Computed values

## CsPt2Se3 (R-3m), (10-10)-plane biaxial strain: +1%
LDA results
lattice constant c: 20.69 Å
density: 7.696 g/cm³
mean distance to the nearest neighbour: 2.617 Å
shortest distance from Se to its first shell of neighbours: 2.433 Å
longest distance from Se to its first shell of neighbours: 2.512 Å
strain normal to the (10-10) plane: -0.613 %

## CsCl-type HgMn, -1% strain applied along the [001] axis
PBEsol results
magnetic moment: 0.00 μB/atom

## zinc-blende chromium phosphide
r2SCAN results
remark: doubtful: it includes the strain energy of another functional's geometry
energy relative to the Pnma structure: 84.20 meV/atom

## Ta3As5 (Pmmm), under 4 GPa pressure
r2SCAN results
lattice constant a: 3.239 Å
lattice constant b: 4.435 Å
lattice constant c: 9.255 Å
density: 11.46 g/cm³
mean distance to the nearest neighbour: 2.704 Å
shortest distance from Ta to its first shell of neighbours: 2.628 Å

## cubic CsMnF3 (Pm-3m)
HSEsol results
largest spin moment on one atom: 4.612 μB
measured: ordered moment = 4.77 μB (for Mn, 10 K, neutron powder diffraction)

## Ga2NP (P-3m1)
PBEsol results
density of states within about 0.2 eV of the Fermi level: 0.321 states/eV per atom

## pyrite-type MgTe2 (Pa-3)
WC results
hole mass (harmonic mean over directions): 0.601 m_e

## MgScS2I (I-4m2), (001)-plane biaxial strain: -0.75%
BLYP results
energy relative to the unstrained cell: 0.574 meV/atom
mean in-plane stress, positive in tension: -0.387 GPa

## Ba2TiSnO6 (P4/mmm), -1% biaxial strain in the (001) plane
revPBE results
computed smallest direct gap: 2.615 eV

## Ta2Al3C4 (P63/mmc), +2% uniaxial strain along [1-100]
PBEsol results
volume: 11.2 Å³/atom

## Sn2Si4C3Ge3 (P3m1), (0001)-plane biaxial strain: +2.4%
LDA results
density of states within about 0.4 eV of the Fermi level: 0.176 states/eV per atom

## W2Co2CS (Pmn21)
r2SCAN results
remark: doubtful: it includes the strain energy of another functional's geometry
formation energy: 0.24 eV/atom

## rock-salt scandium nitride
AM05 results
volume: 11.2 Å³/atom
measured: volume = 10.94 Å³/atom (diffraction)

## Ta2W3MoN6 (P3m1), (11-20)-plane biaxial strain: +3%
PET-OMat-S (machine-learned potential) results
energy relative to the unstrained cell: 23.59 meV/atom
mean in-plane stress, positive in tension: 11.05 GPa

## AlB2-type molybdenum diboride
r2SCAN results
elastic Debye temperature: 768.2 K
measured: MoB2 (phase not stated): Debye temperature = 534 K (calorimetric, low-temperature heat capacity)

## PtSeTe, 2D sheet
HSE06 results
remark: doubtful
electron affinity: 4.52 eV

## PtAu (Pm-3m)
RPBE results
bulk modulus: 178 GPa

## Sn3Ge3Si6N16 (P1), -2.25% biaxial strain in the (010) plane, other dimensions held
PET-OMat-S+D3(BJ) (machine-learned potential) results
energy relative to the unstrained cell: 17.11 meV/atom
mean in-plane stress, positive in tension: -10.27 GPa

## CuGe2ZrO5 (P3m1)
PBE results
remark: doubtful: it includes the strain energy of another functional's geometry
formation energy: -1.50 eV/atom

## Zr2Ti3N5 (Immm)
PBE results
volume: 10.7 Å³/atom

## LiMg6MnO8 (P4/mmm), (100)-plane biaxial strain: +2%
HSE06 results
magnetic moment: 0.25 μB/atom

## Ba2TiPbO6 (Amm2), (100)-plane biaxial strain: +3.6%
PBE results
computed band gap: 0.79 eV

## Cd3Cu5 (Pmm2)
PET-MAD-S 1.6 (machine-learned potential) results
volume: 15.0 Å³/atom

## SnSi3C4 (P-43m), under uniaxial strain of +1.6% in the [111] direction, other dimensions fixed
r2SCAN results
lowest optical phonon at the zone centre (negative if imaginary): 226.8 cm⁻¹
mean electronic relative permittivity: 7.396
long-wavelength refractive index (mean over directions): 2.720